Computed values

Compound  Space group  System  Theory  Result  experiment
chalcopyrite CuInS2  -  -  HSEsol  volume 21 Å³/atom  volume = 21.20 Å³/atom (diffraction)
CsBa2SnS4Cl  P21/c, #14  r2SCAN+rVV10 optimized structure  HSE06 with spin-orbit coupling  theoretical least direct gap 3.73 eV  -
zircon DyVO4  -  -  AM05  elastic constant C33 318 GPa; elastic constant C44 46.0 GPa; elastic constant C66 18.8 GPa  C66 = 15 GPa
Eu3S4  I-43d  -  optB88-vdW  formation energy -2.1 eV/atom  -